Calculated properties

* HfZrLi2 (space group P4mm): rev-vdW-DF2 density of states within about 0.2 eV of the Fermi level 0.651 states/eV per atom, mean Fermi velocity 2.742 10⁵ m/s
* HfTaGaC (space group #164): DFT-PBEsol density of states within about 0.2 eV of the Fermi level 0.279 states/eV per atom
* LaAuZn2Si (space group Imm2): PBEsol+SOC density of states within about 0.2 eV of the Fermi level 0.362 states/eV per atom
* Ta2RuCN2 (space group #6): r²SCAN+SOC density of states within about 0.2 eV of the Fermi level 0.485 states/eV per atom
* YZn2Ge2 (space group #164): DFT-PBEsol density of states within about 0.2 eV of the Fermi level 0.382 states/eV per atom, Drude plasma energy (mean over directions) 5.342 eV, Drude plasma energy (in the basal plane) 5.183 eV, Drude plasma energy (along c) 5.647 eV, resistivity times mean free path, ρλ (mean over directions) 13.69 10⁻¹⁶ Ω m², resistivity times mean free path, ρλ (in the basal plane) 14.26 10⁻¹⁶ Ω m²
* Ir3Ga2Al (space group #123), +1.5% biaxial strain parallel to (001), zero out-of-plane strain: hybrid DFT (HSE06) (remark: doubtful: the average over energy may be far from the value at the Fermi level itself, and can even change the other way) density of states within about 0.2 eV of the Fermi level 0.214 states/eV per atom
* Zn5SSe3Te (space group #160): DFT (r2SCAN) density of states within about 0.2 eV of the Fermi level 0.151 states/eV per atom
* RuCu2Ti (space group #216): hybrid DFT (HSE06) density of states within about 0.2 eV of the Fermi level 0.209 states/eV per atom, mean Fermi velocity 4.928 10⁵ m/s
* MgPtAgIn (space group #216): DFT-PBEsol density of states within about 0.2 eV of the Fermi level 0.291 states/eV per atom, mean Fermi velocity 11.64 10⁵ m/s, shear modulus (Hill average) 31.05 GPa, Young's modulus (Hill average) 85.62 GPa, elastic constant C11 129.8 GPa, elastic constant C12 111.7 GPa
* SrHgIn2Ge (space group I4mm), -2.4% biaxial strain in the (110) plane: DFT-PBEsol density of states within about 0.2 eV of the Fermi level 0.304 states/eV per atom, energy relative to the unstrained cell 5.517 meV/atom, mean in-plane stress, positive in tension -1.613 GPa
* NbPd (space group #51): hybrid DFT (HSE06) density of states within about 0.2 eV of the Fermi level 0.670 states/eV per atom, mean Fermi velocity 4.915 10⁵ m/s
* L21 NbCo2Al, (001) biaxial strain, ε = +0.8%: DFT-PBEsol density of states within about 0.2 eV of the Fermi level 0.351 states/eV per atom, mean Fermi velocity 3.076 10⁵ m/s, spin polarisation near the Fermi level 53.51 %, largest spin moment on one atom 1.018 μB, energy relative to the unstrained cell 1.593 meV/atom, mean in-plane stress, positive in tension 2.456 GPa [observed: unstrained NbCo2Al (Fm-3m): ordered moment = 0.67 μB (for Co)]